Computed values

* FeCoNi in Imm2: PET-OMat-S (machine-learned potential) bulk modulus 169 GPa [lab value: FeCoNi (alloy, Fm-3m): bulk modulus 177 GPa (from single-crystal sound velocities)]
* Hf4C3N in Pm-3m: LDA bulk modulus 279 GPa
* Hf5ZrN6 in P-6m2: PET-OMAD-S (machine-learned potential) bulk modulus 244 GPa
* InGaAl5PAs6 in Cm: GFN1-xTB (tight binding) bulk modulus 64 GPa
* MgCdZn2Te4 in Cm: MACE-MPA-0 (machine-learned potential) bulk modulus 40 GPa
* Sb4S3Se3 in Pm: PET-MAD-S 1.6+D3(BJ) (machine-learned potential) bulk modulus 22 GPa
* Hf4ZrTiN6 in Cm: SevenNet-l3i5 (machine-learned potential) bulk modulus 258 GPa
* ThAl2Pt in Cmcm: PBEsol bulk modulus 118 GPa
* cubic diamond (C): PBEsol bulk modulus 450 GPa [lab value: bulk modulus 444 GPa (diamond, 298 K, isothermal, Reuss, from equation of state)]
* InAlN2 in P3m1: PBEsol bulk modulus 162 GPa
* Sn3PbGe2Si2 in Fmm2: PET-OMAD-S (machine-learned potential) bulk modulus 51 GPa
* HfZrN2 in P4/mmm: r2SCAN bulk modulus 277 GPa